First-principles data

AuAg2 (0001) in P-3m1, slab thickness = 14.5 Å; r²SCAN; work function: 4.56 eV
HfSi2, (110) film, about 11 Å thick, with Nb for the outermost Hf; r²SCAN+D3(BJ)-ATM+SOC; work function: 3.74 eV
HfTi4N5 (001) in Immm, slab thickness = 7.6 Å; DFT-LDA; work function: 3.40 eV
TaAl12 (001) in Im-3, slab thickness = 3.8 Å; GGA-PBE; work function: 4.24 eV
B2 ScCu in Pm-3m, (110) surface, 4.6 Å film; optB86b-vdW; work function: 3.66 eV
indium (111) in Im-3m, slab thickness = 6.4 Å; GGA-PBE; work function: 3.92 eV [measured: In (I4/mmm): work function 4.12 eV]
4Hc-TaSe2 in P63mc, sheet, 1 layer; PBE+D3(BJ); work function: 5.36 eV [measured: TaSe2 (P63/mmc): work function 5.5 eV (film, 4 layers, in-situ ultraviolet photoemission)]
LaGa2, (10-11) film, about 9 Å thick; GGA-PBE; work function: 3.74 eV
CuAl3 (010) in R-3m, slab thickness = 8.4 Å; GGA-PBEsol; work function: 4.03 eV
Y2Te2Se, Br substituting for Te in a sheet, 1 in 14; GGA-PBEsol (remark: doubtful); work function: 5.06 eV
IrCo6 (100) in C2/m, slab thickness = 4.1 Å; GGA-PBE; work function: 4.27 eV
MnP-type zirconium monotelluride (001) in Pnma, slab thickness = 14.1 Å; GGA-PBEsol; work function: 3.84 eV
Ta2NbC3 in P-3m1, (10-10) surface, 10.8 Å film; DFT-LDA; work function: 4.45 eV
ZrTiSi2 (010) in P21/m, slab thickness = 5.5 Å; GGA-PBE; work function: 3.87 eV
C38-type manganese aluminum germanide (100), slab thickness = 9.6 Å; r²SCAN; work function: 4.64 eV
AgCuAl, (100) film, about 8 Å thick, with Pt for the outermost Ag; r²SCAN; work function: 4.50 eV
Hf4CN (100) in Cmmm, slab thickness = 15.0 Å; GGA-PBEsol; work function: 3.63 eV
NaAlGe (100) in P4/nmm, slab thickness = 6.3 Å; RPBE; work function: 3.59 eV
Fe2PtNi (110) in Pmmm, slab thickness = 4.2 Å; GGA-PBE; work function: 4.77 eV
TiPtSi (010) in Pnma, slab thickness = 9.4 Å; HSEsol; work function: 4.84 eV
ullmannite-type NiSbSe (001), slab thickness = 6.0 Å; r²SCAN; work function: 4.64 eV
NbSiAs (100) in P4/nmm, slab thickness = 10.5 Å; GGA-PBE; work function: 4.42 eV
delafossite PdCoO2 (11-20) in R-3m, slab thickness = 4.2 Å; r²SCAN; work function: 4.65 eV [measured: PdCoO2 (R-3m): work function 7.8 eV (single crystal, (0001) face, scanning tunnelling microscopy)]
Zr3N2 (0001) in R-3c, slab thickness = 7.9 Å; GGA-PBE; work function: 4.37 eV
gallium(III) arsenide (11-20) in P63/mmc, slab thickness = 7.5 Å; GGA-PBE; work function: 5.28 eV [measured: GaAs (zincblende, F-43m): work function 4.7 eV (300 K)]
diyttrium carbide electride (11-20) in R-3m, slab thickness = 7.2 Å; DFT-LDA; work function: 2.95 eV [measured: Y2C (R-3m): work function 2.9 eV (polycrystal, photoelectron spectroscopy)]
niobium monocarbide (10-10) in P63/mmc, slab thickness = 5.4 Å; GGA-PBE; work function: 3.74 eV [measured: NbC (Fm-3m): work function 3.8 eV]
ZnSiSb2 (11-20) in R3m, slab thickness = 6.4 Å; GGA-PBEsol; work function: 4.81 eV
Co2NiCu2 (001) in Immm, slab thickness = 6.2 Å; DFT-LDA; work function: 4.14 eV
TaVC in P3m1, (11-20) surface, 7.6 Å film; GGA-PBE; work function: 3.56 eV
Hf3S3Te2Se in P31m, two-dimensional (2D) nanosheet, 2 monolayers; DFT-LDA (remark: doubtful); work function: 5.03 eV
MoPt, slab model of the (100) surface, thickness ≈ 9 Å, indexed as {0001} in the underlying hexagonal cell, Fe substituted for the outermost Mo; GGA-PBE; work function: 4.79 eV